tetragonal ReCoIn in I4mm, tetragonal, with the lattice vectors of MnCoIn
functional: PBEsol+DMFT
highest long-lived on-site d-electron moment in the paramagnetic (PM) phase: 0.338 μB
maximum short-time (τ = 0) d-shell moment: 1.486 μB
mass enhancement m*/m: 1.324

orthorhombic Cd₂Al in Immm, orthorhombic
functional: DFT (LDA)
N(E) within ~0.2 eV of E_F: 0.329 states/eV per atom
mean magnitude of the group velocity on the Fermi surface: 12.63 10⁵ m/s

cubic Sn₃P₄ in P-43m, cubic, with the lattice vectors of Ge₃P₄
functional: DFT (r2SCAN)
VRH shear modulus G: 43.42 GPa
E_VRH: 112.3 GPa
elastic stiffness constant C11: 126.7 GPa
elastic stiffness constant C12: 72.69 GPa
elastic stiffness constant C44: 59.67 GPa

cubic HfNi₄Li in F-43m, cubic
functional: DFT (r2SCAN)
density: 9.339 g/cc
average nearest-neighbor distance: 2.490 Å
length of lattice vector a: 6.686 Å
average Li-site bond length (16 nearest neighbors): 2.801 Å

triclinic C₁₁H₁₅AgCl₂N₂O₂ in P1, triclinic
functional: HSE06+D3(BJ)
remark: doubtful
conduction-band effective mass: 5.23 m_e

orthorhombic CaRhSe₃ in Cmcm, orthorhombic
functional: DFT (PBEsol)
N(E) within ~0.2 eV of E_F: 0.461 states/eV per atom

Rb2GeBr3Cl2I in P1
functional: rMGGAC
conduction-band effective mass: 0.65 m_e

CaRh3Ge2 in P6/mmm
functional: hybrid DFT (HSE06)
computed band gap: 0.00 eV

rhombohedral Y₂ScAlO₆ in R-3, rhombohedral, -0.8% [0001] uniaxial strain
functional: DFT (LDA)
computed minimum direct energy gap: 4.251 eV

tetragonal PdNiSb₄ in P4/mmm, tetragonal
functional: vdW-DF2
N(E) within ~0.2 eV of E_F: 0.336 states/eV per atom

α-Bi₂SeO₅ in Aem2, orthorhombic, applied [001]–[100] shear of +1.8%
functional: DD-RSH-CAM
computed band gap: 4.95 eV

trigonal lithium hexafluorohafnate in P-31m, trigonal, under an applied pressure of 9 GPa
functional: hybrid DFT (HSE06)
computed band gap: 10.04 eV

tetragonal Pt₃Ag₅ in P4/mmm, tetragonal
functional: r²SCAN+rVV10
computed band gap: 0.00 eV

tetragonal Zr₂Sn in P4/nmm, tetragonal, with the lattice vectors of Zr₂Ge
functional: DFT (r2SCAN)
average nearest-neighbor distance: 2.804 Å
average Sn-site bond length (9 nearest neighbors): 2.884 Å

rhombohedral HfZrTi₂N₄ in R3m, rhombohedral, under an applied pressure of 9 GPa
functional: DFT (r2SCAN)
volume per atom: 10.4 A^3/atom

rhombohedral BeHg₃S₂Te₂ in R3m, rhombohedral, with the lattice vectors of BeCd₃S₂Te₂
functional: SG4
bulk modulus K: 56 GPa

orthorhombic Ba₃O in Cmme, orthorhombic
functional: DFT (r2SCAN)
volume per atom: 55.9 A^3/atom

Pt2SnGeSe2 in P21, -1.5% biaxial strain in the (001) plane
functional: hybrid DFT (HSE06)
volume per atom: 19.1 A^3/atom

rhombohedral HfWS₃Se in R3m, rhombohedral
functional: HSE06+D3(BJ)
heat of formation: -1.16 eV atom⁻¹

cubic tetracobalt nitride in Pm-3m, cubic, (001) biaxial strain, ε = +1.5%
functional: PBEsol+DMFT
highest long-lived on-site d-electron moment in the paramagnetic (PM) phase: 1.751 μB
maximum short-time (τ = 0) d-shell moment: 1.928 μB

tetragonal Hf₂SiPTe₂ in P-4m2, tetragonal
functional: DFT (LDA)
volume per atom: 21.0 A^3/atom

tetragonal NbWFe₂Co₈ in P-4m2, tetragonal, +2.25% equibiaxial strain in (100), other strain components zero
functional: CHGNet 0.3.0 (machine-learned potential)
strain-induced change in total energy: 18.00 meV per atom
direction-averaged in-plane stress σ_ip (positive for tension): 9.892 GPa

trigonal Ni₄In₃Sn₂Sb in P3m1, trigonal
functional: DFT (r2SCAN)
heat of formation: -0.17 eV atom⁻¹

B20 manganese monosilicide, (110) biaxial strain, ε = -1%
functional: DFT (PBEsol)
volume per atom: 11.1 A^3/atom
measured: unstrained MnSi (P213): volume = 11.82 Å³/atom (diffraction)